At the DFT (r2SCAN) level, the strontium tantalum oxide Sr6Ta5O18 (space group R-3) shows a bulk modulus of 144 GPa. At the r²SCAN+rVV10 level, CO2TeF6 (space group P2/m) shows a bulk modulus of 12 GPa. According to DFT (PBEsol), the thallium telluride Tl2Te (space group Fm-3m) has a bulk modulus of 23 GPa. At the DFT (r2SCAN) level, chalcopyrite ZnSiP2 (space group I-42d) shows a bulk modulus of 94 GPa. In the lab, ZnSiP2 (I-42d) shows a bulk modulus of 97.5 GPa (powder). According to DFT (r2SCAN), YZr8N9 (space group I4/mmm) has a bulk modulus of 251 GPa. At the DFT (r2SCAN) level, Na3SbO3 (space group I-43m) shows a bulk modulus of 46 GPa. At the DFT (r2SCAN) level, the La-Fe-Pd compound La2FePd6 (space group Fm-3m) shows a bulk modulus of 116 GPa. At the DFT (r2SCAN) level, the calcium lanthanum iron arsenide Ca3LaFe8As8 (space group P222) shows a bulk modulus of 71 GPa. According to r²SCAN+rVV10, Mn2Zn13Hg16Li4Se32 (space group Cmm2) has a bulk modulus of 55 GPa. At the DFT (r2SCAN) level, Cs2TeBr2F4 (space group P-1) shows a bulk modulus of 10 GPa. According to DFT (r2SCAN), TaHf2C2Sb (space group P63/mmc) has a bulk modulus of 191 GPa. According to r²SCAN+rVV10, Pb3Er8Bi5Te24 (space group Cm) has a bulk modulus of 29 GPa. According to DFT (r2SCAN), Ti2Na2As2O (space group I4/mmm) has a bulk modulus of 67 GPa. At the DFT (r2SCAN) level, BiBO3 (space group P212121) shows a bulk modulus of 55 GPa. According to DFT (r2SCAN), Sc2O2Se (space group P-3m1) has a bulk modulus of 137 GPa. At the DFT (r2SCAN) level, the zirconium niobium copper silicide Zr3NbCu8Si8 (space group P4/mmm) shows a bulk modulus of 158 GPa. At the DFT (r2SCAN) level, the palladium boride Pd5B2 (space group C2/c) shows a bulk modulus of 198 GPa. At the r²SCAN+rVV10 level, Ge3W2MoO12 (space group C2/m) shows a bulk modulus of 277 GPa. According to DFT (r2SCAN), Ti3SnO8 (space group P2) has a bulk modulus of 217 GPa. At the DFT (r2SCAN) level, the yttrium indium arsenide Y3InAs4 (space group Pm-3m) shows a bulk modulus of 78 GPa. According to DFT (r2SCAN), ordered K0.75Na0.25C6 (space group Pmm2) has a bulk modulus of 113 GPa. According to DFT (r2SCAN), RhNaSi2O6 (space group C2/c) has a bulk modulus of 137 GPa. According to r²SCAN+rVV10, ZnGa2SiAs4 (space group P-42m) has a bulk modulus of 77 GPa. At the r²SCAN+rVV10 level, In2CdGeN4 (space group Pmn21) shows a bulk modulus of 154 GPa. According to DFT (r2SCAN), Be2SiO4 (space group I-42d) has a bulk modulus of 205 GPa. In experiments on Be2SiO4 (phenakite, R-3), the bulk modulus is 201 GPa (high-pressure diffraction). According to r²SCAN+rVV10, Y3CTe (space group Pm-3m) has a bulk modulus of 79 GPa. At the DFT (r2SCAN) level, scheelite-type AgTcO4 (space group I41/a) shows a bulk modulus of 50 GPa. According to DFT (r2SCAN), NaZr3N4 (space group R-3m) has a bulk modulus of 157 GPa. According to r²SCAN+U, K2MgNiSi2O7 (space group P312) has a bulk modulus of 131 GPa. According to DFT (r2SCAN), the yttrium zirconium vanadium oxide YZr2VO8 (space group I-4) has a bulk modulus of 179 GPa. According to DFT (r2SCAN), the scandium hafnium nitride Sc5Hf3N8 (space group R-3m) has a bulk modulus of 237 GPa. At the DFT (r2SCAN) level, the yttrium hafnium titanium nitride Y3Hf3TiN8 (space group R-3m) shows a bulk modulus of 208 GPa.